Computed values

Ge1 I1 Na1 O6 (P312, trigonal), ε_biax = -3% in the (0001) plane, all other strains zero by DFT (PBEsol) (remark: without LO-TO splitting) => highest-frequency Γ mode without LO–TO splitting 720 cm-1
CdI2-type GeI₂ (P-3m1, trigonal), biaxial ε∥ = +0.75%, (0001) plane by r2SCAN+rVV10 => cell volume per atom 36 Å3/atom; vs lab value: unstrained GeI2 (P-6m2): volume 32.94 Å³/atom (diffraction)
Bi1 Cl1 Se1 (Pmmn, orthorhombic) by HSE06+D3 => calculated energy band gap 1.7 eV
Y3AlC (Pm-3m) by HSE06 hybrid DFT => cell volume per atom 23 Å3/atom
PdAuAgIn (P42/mmc) by DFT (PBEsol) => lowest q = 0 optical phonon frequency ν_opt (minus sign if imaginary) 64.23 cm-1, ab-plane electron-phonon resistivity at room temperature 7.454 μΩ-cm, phonon-limited electrical resistivity ρc at room temperature 7.794 μΩ-cm, dimensionless electron–phonon coupling λel-ph 0.298, electronic mean free path at room temperature 12.93 nm
Sr-Cu-In-Sn compound SrCuIn₂Sn (I4mm, tetragonal), fixed SrAgIn₂Sn cell by r2SCAN meta-GGA => mean NN distance 2.881 Å, ⟨d⟩ from the Cu site to its 5 NNs 2.738 Å
As1 Ga1 S1 Zn1 (R3m, rhombohedral), ε_biax = +2.25% in the (0001) plane, all other strains zero by r2SCAN meta-GGA => mean NN distance 2.404 Å, minimum first-shell coordination distance d_min of As 2.445 Å, maximum first-shell bond length around arsenic 2.447 Å
Al4 N3 P1 (P-43m, cubic), biaxial ε∥ = +2.25%, (001) plane by vdW-DF-cx => E(ε) − E(0) 7.564 meV/atom, mean in-plane stress σ∥ (positive = tensile) 4.110 GPa
HfTeSe (C2/m), +1.5% biaxial strain in the (100) plane by r2SCAN+D3(BJ) => cell volume per atom 29 Å3/atom
Ba1 Br2 F2 Pb1 (P4mm, tetragonal) by revTPSS => conduction-band effective mass 0.40 mₑ
SnSb2O6 (C2/c) by HSEsol => calculated energy band gap 0.4 eV
Br2 Cd1 Cl1 Rb1 (P2₁/m, monoclinic) by DFT (PBEsol) => Debye temperature from elastic wave velocities 140.3 K
Y-Cu-Sn compound YCu₂Sn (Fm-3m, cubic) by DFT (PBEsol) => Voigt-Reuss-Hill Poisson ratio ν_VRH 0.327, polycrystalline P-wave velocity 4.364 km s⁻¹, polycrystalline transverse sound velocity 2.213 km s⁻¹, Debye temperature from elastic wave velocities 284.6 K
Be3 Hg1 S2 Te2 (R3m, rhombohedral) by r2SCAN+rVV10 => density of electronic states g(E) within roughly 0.2 eV on either side of the Fermi level 0.191 states/eV per atom
As4 Ge1 Mg2 Si1 (I-42m, tetragonal) by HSE06 hybrid DFT => calculated minimum direct energy gap 0.522 eV
FeRhCoSi (F-43m), -2% uniaxial strain along [001] by HSE12s => cell volume per atom 12 Å3/atom
CaAs2O6 (C2/m) by HSE06 hybrid DFT => calculated energy band gap 5.1 eV
Mg4TaNbN6 (Cm) by r2SCAN meta-GGA => static k value 10
tantalum niobium vanadium carbide Ta₃NbV₂C₆ (P4mm, tetragonal) by DFT (PBEsol) => elastic stiffness constant C33 700.0 GPa, elastic stiffness constant C44 174.8 GPa, Voigt-Reuss-Hill Poisson ratio ν_VRH 0.230, polycrystalline P-wave velocity 7.526 km s⁻¹, polycrystalline transverse sound velocity 4.458 km s⁻¹, Debye temperature from elastic wave velocities 674.9 K
As5 Ga1 In6 N2 (R3m, rhombohedral) by DFT (PBEsol) (remark: without LO-TO splitting) => highest-frequency Γ mode without LO–TO splitting 498 cm-1
Y-Ag-Zn-Al compound YAgZnAl₂ (I4mm, tetragonal) by MACE-MPA-0 (machine-learned potential) (remark: without LO-TO splitting) => highest-frequency Γ mode without LO–TO splitting 265 cm-1
As7 B2 Ga2 In3 (R3m, rhombohedral) by Hartree-Fock => cell volume per atom 23 Å3/atom
magnesium mercury nitride Mg₂HgN₂ (I4/mmm, tetragonal) by PBEsol+D3(BJ) => density of electronic states g(E) within roughly 0.2 eV on either side of the Fermi level 0.241 states/eV per atom
C1 S14 (R-3m, rhombohedral), under 1.5 GPa pressure by vdW-DF-cx => cell volume per atom 22 Å3/atom; vs lab value: C1 S14 (R-3m) at ambient pressure: volume 25.30 Å³/atom (diffraction)
iridium silicide Ir₂Si (Fm-3m, cubic) by r2SCAN meta-GGA => incompressibility 276 GPa
vanadium hafnium niobium carbide VHf₂NbC₄ (Pmmm, orthorhombic) by MACE-MPA-0 (machine-learned potential) (remark: without LO-TO splitting) => highest-frequency Γ mode without LO–TO splitting 712 cm-1
Cd2Sn3O8 (C2/m), at 6 GPa by DFT (PBEsol) (remark: without LO-TO splitting) => highest-frequency Γ mode without LO–TO splitting 654 cm-1
ordered Cs₀.₇₅Rb₁.₂₅S (Pm, monoclinic) by optB88-vdW => E_f -1.2 eV per atom
C1 N3 Ta2 W2 (P3m1, trigonal) by r2SCAN meta-GGA => ab-plane electron-phonon resistivity at room temperature 48.83 μΩ-cm, phonon-limited electrical resistivity ρc at room temperature 113.4 μΩ-cm, dimensionless electron–phonon coupling λel-ph 0.642, electronic mean free path at room temperature 4.410 nm
La-Zn-Ga-Al compound LaZnGa₂Al₄ (P4/mmm, tetragonal) by PET-MAD-S 1.6 (machine-learned potential) => E_f -0.4 eV per atom
O1 S2 Sr3 (P-3m1, trigonal) by DFT-LDA => E_f -2.5 eV per atom
potassium mercury lead oxide K₂HgPbO₄ (P2/m, monoclinic) by GW (G0W0@r2SCAN) => calculated energy band gap 1.2 eV